At the DFT-PBEsol level, Ta2WMoAl12 (Pmmm) shows a longest center-to-vertex distance in the W coordination polyhedron of 2.812 Å.
According to DFT-PBEsol, TaMnGe4 (C2/m) (+1.2% uniaxial strain along [010]) has a longest center-to-vertex distance in the Mn coordination polyhedron of 2.831 Å and an average Poisson strain of -0.349 %.
According to DFT-r2SCAN, ordered Ge0.5Si0.5O2 (P-3m1) has an average volume per atom of 18.7 Å³ per atom.
At the DFT-PBEsol level, ordered InTe0.5S0.5 (Ima2) shows an average volume per atom of 27.7 Å³ per atom.
At the DFT-PBE level, LuCoFeO4 (R3m) (remark: doubtful) shows a density of electronic states g(E) within roughly 0.2 eV on either side of the Fermi level of 0.521 states/eV per atom and an electron spin polarization in an energy window around EF of -51.91 %.
According to DFT-PBE, α-copper indium diselenide (-1% uniaxial strain along [001]) has an average Poisson strain of 0.395 %.
At the MACE-MPA-0 (machine-learned potential) level, Li4ZrCO6 (C2) shows a min. optical phonon freq. at Γ (imag. as negative) of -75.98 cm^-1.
According to DFT-r2SCAN, ZrCuHg2 (F-43m) (+1% biaxial strain in the (001) plane) has a density of electronic states g(E) within roughly 0.2 eV on either side of the Fermi level of 0.394 states/eV per atom, an average electron speed at the Fermi level of 5.958 10⁵ m/s, a strain energy of 0.225 meV atom⁻¹ and a half-trace of the in-plane stress tensor (compression negative) of 0.358 GPa.
According to DFT (LDA), Sb (Pm-3m) (started as Pm-3m) has a computed E_gap of 0.00 eV. As measured, Sb (amorphous) has a band gap of 0.1 eV.
According to DFT-PBE, LaAgO2 (P-6m2) (-4.5% biaxial strain in the (0001) plane, other dimensions held) has a DOS(EF) of 0.034 states/eV per atom, a strain energy of 50.17 meV atom⁻¹ and a half-trace of the in-plane stress tensor (compression negative) of -10.95 GPa.
According to DFT-r2SCAN, ordered Ge0.125Si0.875C (Pm) (remark: doubtful) has a conduction-band effective mass of 0.32 m_e.
According to DFT-PBEsol, pyrite iridium dioxide has an average volume per atom of 9.6 Å³ per atom. When IrO2 (P42/mnm) is measured, the volume is 10.68 Å³/atom (diffraction).
At the PBE+U level, CdNiVO4 (Cmcm) shows a heat of formation of -1.72 eV per atom.
According to MACE-MPA-0 (machine-learned potential), Al2TaNbO8 (Pnc2) (+1.5% biaxial strain in the (100) plane) has a strain energy of 5.001 meV atom⁻¹ and a half-trace of the in-plane stress tensor (compression negative) of 5.065 GPa.
At the DFT-PBEsol level, a sheet of C (+4% uniaxial strain in its plane, at right angles to a shortest lattice vector) shows a min. optical phonon freq. at Γ (imag. as negative) of 874.8 cm^-1.
At the DFT-PBE level, YIn2GaO6 (R3) shows a lattice parameter a of 5.498 Å, a unit cell dimension c of 14.55 Å, a density ρ of 6.331 g/cm3, a ⟨dNN⟩ of 2.084 Å, a minimum first-shell distance around Ga of 1.980 Å and a longest center-to-vertex distance in the Ga coordination polyhedron of 2.131 Å.
According to DFT-PBEsol, ScInAlN3 (P3m1) (+1.5% uniaxial strain along [11-20]) has a hole effective mass (harmonic mean over directions) of 0.755 m_e, a strain energy of 2.383 meV atom⁻¹ and a uniaxial tensile stress (negative in compression) of 4.686 GPa.
At the vdW-DF2 level, MgTiCo6C2 (P4/mmm) shows a computed E_gap of 0.00 eV.
According to DFT-r2SCAN, YAl4BN6 (P3m1) has a hole effective mass (harmonic mean over directions) of 0.910 m_e.
According to DFT-PBEsol, CaGa2Al2 (C2/m) has a heat of formation of -0.28 eV per atom.
At the PET-MAD-S 1.6 (machine-learned potential) level, Li2YTe2F (Cmmm) shows a heat of formation of -1.89 eV per atom.
At the Tersoff (force field) level, Ge3Si11 (Imm2) (+3% uniaxial strain along [100]) shows an average volume per atom of 20.9 Å³ per atom.
According to GW (G0W0 from PBE), ZnCd2Se2Te (P3m1) has a computed E_gap of 1.03 eV.
According to B3LYP, BaCaHf2O6 (P4/mmm) has a computed E_gap of 5.54 eV.
According to SevenNet-0 (machine-learned potential), simple cubic bismuth has a longitudinal sound velocity vl (polycrystalline) of 2.674 km/s, a transverse acoustic velocity vT in polycrystalline form of 1.443 km/s and a Debye temperature from elastic wave velocities of 146.2 K. When Bi (R-3m) is measured, the longitudinal speed of sound is 2200 m/s (polycrystal) and the Debye temperature is 119 K (low-temperature value). When Bi (α-As type, R-3m) is measured, the transverse speed of sound is 1140 m/s, or 1.14 km/s.
At the MACE-MPA-0 (machine-learned potential) level, Ba3HfTi2O9 (Amm2) (remark: without LO-TO splitting) shows a highest phonon wavenumber at q = 0 (without LO–TO splitting) of 766 cm^-1.
At the DFT-r2SCAN level, Y2AgGa (P4/mmm) (at 6 GPa) shows a density of electronic states g(E) within roughly 0.2 eV on either side of the Fermi level of 0.521 states/eV per atom.
At the vdW-DF-C09 level, NbPCl (P-6m2) (at 1.5 GPa) shows a computed E_gap of 0.00 eV.
According to DFT-PBEsol, ZrSiC2 (R3m) (+2.4% biaxial strain in the (0001) plane) has a min. optical phonon freq. at Γ (imag. as negative) of 139.8 cm^-1.
At the DFT-PBE level, hexagonal zinc telluride (P6_3mc) (-3% uniaxial strain along [0001], other dimensions held) (remark: without LO-TO splitting) shows a highest phonon wavenumber at q = 0 (without LO–TO splitting) of 185 cm^-1. In the lab, unstrained ZnTe (zinc blende, F-43m) shows a highest zone-centre phonon of 177 cm⁻¹ (single crystal, 300 K, off-resonance Raman).
According to DFT (LDA), Cu2AlGaS4 (I-4) has an average volume per atom of 17.7 Å³ per atom.
At the AM05 level, indium(III) nitride (-1.5% uniaxial strain along [0001], other dimensions held) shows a strain energy of 2.574 meV atom⁻¹ and a uniaxial tensile stress (negative in compression) of -3.316 GPa.